Measurements on unstrained Y3Ni13B2 (phase not stated) find a saturation moment per atom of 0.0139 μB (5 K, in 5 T, weak ferromagnetism). When Y3Ni13B2 [P6/mmm] (+0.5% biaxial strain in the (0001) plane) is calculated with GGA-PBEsol, the magnetic moment is 0.1 μB per atom. We ran r2SCAN meta-GGA on Ca2CoO2Cl2 [I4/mmm] and found that its magnetic moment is 0.4 μB per atom. When Fe2 Mn1 Ni7 Ru2 [Pmmm, No. 47] is calculated with GGA-PBE, the magnetic moment is 1.0 μB per atom. We ran GGA-PBE on Na1 O5 V2 [Cmcm, No. 63] and found that its magnetic moment is 0.1 μB per atom. We ran GGA-PBEsol on a sheet of CrTe2 (+1.6% uniaxial strain along a shortest lattice vector) and found that its magnetic moment is 0.8 μB per atom. We ran PBE+U on F1 Li4 Mn3 O6 [C2/m, No. 12] and found that its magnetic moment is 0.0 μB per atom. In experiments on unstrained Fe3RhN (Pm-3m), the saturation moment per atom is 1.66 μB (powder, saturation magnetisation). We ran LDA (VWN) on antiperovskite Fe3RhN [Pm-3m, No. 221] (biaxial ε∥ = +0.5%, (001) plane) and found that its magnetic moment is 1.6 μB per atom. When Co5PdNi [Cm] is calculated with BLYP, the magnetic moment is 1.3 μB per atom. We ran GGA-PBEsol on La2TiFeO6 [P4/mmm] and found that its magnetic moment is 0.3 μB per atom. When Fe1 Hf1 O6 Sr2 [Fm-3m, No. 225] (biaxial ε∥ = -1.6%, (001) plane) is calculated with r2SCAN meta-GGA (remark: doubtful), the magnetic moment is 0.2 μB per atom. When As1 Mn3 Ni3 P2 [P-6, No. 174] (biaxially strained by +2.4% in the (0001) plane, cell otherwise fixed) is calculated with rev-vdW-DF2, the magnetic moment is 0.8 μB per atom. When LiMg3Gd4Cd4 [Amm2] is calculated with PBE+U, the magnetic moment is 2.7 μB per atom.